[PBEsol] Sr2LaYO8 (space group Cm): mean separation ⟨d⟩ between lanthanum and its 4 closest neighbors = 2.324 angstrom, mean separation ⟨d⟩ between yttrium and its 4 closest neighbors = 2.212 angstrom
[r2SCAN] orthorhombic Ni2Ta2GeSi (010) surface (space group Pmc2_1), 7.1 Å thick film: vacuum work function = 4.31 eV
[WC] InSb2Te4, neutral missing In atom (v_In) in a sheet, supercell of 28 atoms: vacuum work function = 4.47 eV
[rVV10] trigonal WTaSSe3 (space group P-3m1), Sb incorporated on the Se sublattice (Sb_Se) (site 2 of 3), substituted fraction x = 1/18: DOS within ~0.4 eV of E_F = 0.388 states/eV per atom
[r2SCAN] CdSe (space group P42/mnm): heat of formation = -0.71 eV per atom [expt.: CdSe (P63mc): formation enthalpy = -144.4 kJ/mol, or -0.7483 eV/atom (298 K, third-law analysis of optical vapour pressures and published emf data)]
[r2SCAN] FeB-type ZrGe: a-axis length = 7.110 angstrom, unit-cell parameter b = 3.908 angstrom, cell length c = 5.414 angstrom
[PBEsol] Hf6VZn5 (space group Cmmm): incompressibility = 125 GPa
[optPBE-vdW] tetragonal TaAs (space group I4_1md), Pt incorporated on the Ta sublattice (Pt_Ta), substituted fraction x = 1/18: computed HOMO-LUMO gap = 0.000 eV
[HSE06] rhombohedral Zn6CdS7 (space group R3m), Se incorporated on the S sublattice (Se_S) (site 4 of 7), substituted fraction x = 1/21: computed largest gap near E_F = 2.766 eV, computed HOMO-LUMO gap = 2.766 eV
[BEEF-vdW] tetragonal CuNb2Ti (110) surface (space group P4mm), 6.9 Å thick film (remark: doubtful: it includes the strain energy of another functional's geometry): surface energy = 2.04 J m-2
[WC] CsO4Br (space group I41/amd) (remark: doubtful: it includes the strain energy of another functional's geometry): heat of formation = -0.45 eV per atom
[HSE12s] Ra2TeH2, (101)-oriented film, roughly 8 angstroms thick, using the ordered phase's crystallographic axes: computed E_g (direct) = 2.166 eV
[PET-OMat-S (machine-learned potential)] tetragonal AlRu2Si (space group P4/mmm), Fe incorporated on the Ru sublattice (Fe_Ru), substituted fraction x = 1/16: substitution energy = 0.65 eV
[rVV10] LiCN4H2O (space group P-1), sheet, 2 layers (remark: doubtful): directionally averaged hole effective mass (harmonic mean) = 7.678 mₑ
[PBEsol] Ge5SiC (space group Imm2), In substituting for Ge (site 7 of 10), 5% In: DOS within ~0.4 eV of E_F = 0.152 states/eV per atom
[PBEsol] tetragonal Co2La2GeSi (space group P4mm), neutral interstitial Ge (Ge_i), supercell of 24 atoms: largest displacement magnitude among host-lattice atoms = 0.982 angstrom
[HSEsol] cubic Ni4PdMn (space group F-43m): largest local magnetic moment (spin contribution) = 4.221 Bohr magnetons
[BLYP] orthorhombic Ti2HfC (100) surface (space group Cmmm), 4.6 Å thick film: vacuum work function = 3.15 eV
[HSE06] hexagonal AlTi2N (space group P6_3/mmc), Mo incorporated on the Al sublattice (Mo_Al), substituted fraction x = 1/8: substitution energy = 1.40 eV
[PBEsol] monoclinic CuNi8Co4 (100) surface (space group C2/m), 7.7 Å thick film: magnetic moment = 0.94 Bohr magnetons per atom
[r²SCAN+SOC] tetragonal AlTiLaGe2 (100) surface (space group I-4m2), 4.1 Å thick film: EA = 4.18 eV
[r²SCAN+D3(BJ)+SOC] orthorhombic Ta2HfC2 (010) surface (space group Immm), 8.6 Å thick film: surface energy = 2.66 J m-2
[PBEsol] monoclinic Ga3AlAs3Sb (space group Cm): heat of formation = -0.25 eV per atom
[WC] cubic SnNiIn (space group F-43m), neutral Sn antisite on the In site (Sn_In), 24-atom supercell, referenced to the pure elements: defect formation energy = -0.06 eV
[vdW-DF3-opt1] CuZnCdInS4 (space group I-4): conduction-band effective mass = 0.08 mₑ
[BEEF-vdW] monoclinic Sn4Cu2Sr3 (space group C2/m) (remark: doubtful: it includes the strain energy of another functional's geometry): heat of formation = -0.45 eV per atom
[HSE06] tetragonal Ni2ScP2 (100) surface (space group I4/mmm), 7.4 Å thick film: vacuum work function = 4.24 eV
[HSE06] Sn2HfS2Se4, N incorporated on the S sublattice (N_S) in a sheet, substituted fraction x = 1/6 (remark: doubtful: the k-mesh, or the interpolation on it, may be too coarse): vacuum work function = 6.19 eV
[PBEsol] tetragonal CuCeOS (100) surface (space group P4/nmm), 7.7 Å thick film: computed band gap = 0.00 eV
[WC] Pt3Al (space group I4/mcm): DOS within ~0.4 eV of E_F = 0.506 states/eV per atom
[r2SCAN] triclinic Cd2Ba2SeS3O16 (space group P1): conduction-band effective mass = 0.70 mₑ
[PBEsol] rock salt YSb (001) surface, 18.4 Å thick film: surface energy = 0.63 J m-2